First-principles data

Q: What does revPBE give for Ag (Fm-3m)?
A: The electronic density of states near the Fermi level (within about 0.2 eV) is 0.280 states/eV per atom, the ⟨v_F⟩ is 13.77 10⁵ m/s, the intraband plasma frequency ω_p (isotropic average) is 8.869 eV and the direction-averaged ρλ is 8.853 10⁻¹⁶ Ω m².
Experimentally, it has a plasma energy of 9.1 eV (300 K, infrared Drude fit).

Task: estimate the DFT (LDA) result for AlGa2N3 (P3m1, no. 156).
Answer: theoretical electronic band gap 2.52 eV
In the lab, AlGa2N3 (alloy, P63mc) shows a band gap of 4.09 eV (film, photoluminescence peak).

Task: estimate the PET-OMAD-S (machine-learned potential) result for CdZnSSe (P3m1) (+3.6% uniaxial strain along [0001], other dimensions held) (remark: without LO-TO splitting).
Answer: maximum zone-center phonon frequency (no LO-TO splitting) 253 cm-1

Q: What does MACE-MPA-0 (machine-learned potential) give for HgO2Zn (P3m1, no. 156)?
A: The volume per atom is 15.1 A^3/atom.

Q: What does DFT-PBEsol give for MoO12Re2W (P4mm, no. 99) (remark: doubtful)?
A: The average nearest-neighbor distance is 1.870 Å.

Q: What does MACE-MPA-0 (machine-learned potential) give for Ge2HfSi2Zr (C2, no. 5)?
A: The G_VRH is 81.19 GPa, the VRH-averaged elastic modulus E is 200.7 GPa, the ν_VRH is 0.236, the polycrystalline longitudinal elastic wave velocity v_l is 5.544 km s⁻¹, the transverse elastic wave velocity in the polycrystal is 3.259 km s⁻¹ and the θ_D from the mean sound velocity is 417.8 K.

Q: What does PBE+U give for CsF13Ni4 (I-4, no. 82)?
A: The maximum site-projected spin moment is 2.220 μB.

Q: What does DFT-PBE give for NbO6ScSr2 (P4/mmm, no. 123)?
A: The lowest Γ-point phonon frequency excluding acoustic modes (imaginary reported as negative) is -180.8 cm-1.

Task: estimate the optB88-vdW result for BBaCuLaO5 (P4bm, no. 100) (shear strain of +3% between the [001] and [100] directions).
Answer: electronic density of states near the Fermi level (within about 0.4 eV) 0.105 states/eV per atom

Task: estimate the DFT (LDA) result for rock salt CNb.
Answer: bulk modulus B 336 GPa
Measurements on CNb (Fm-3m) find a bulk modulus of 296 GPa.

Task: estimate the DFT-PBEsol result for FePtSi4 (R-3m, no. 166) (remark: doubtful: it includes the strain energy of another functional's geometry).
Answer: ΔE_f -0.49 eV atom⁻¹

Q: What does RPBE give for GaTe2Tl (R-3m, no. 166) (remark: doubtful: it includes the strain energy of another functional's geometry)?
A: The ΔE_f is -0.19 eV atom⁻¹.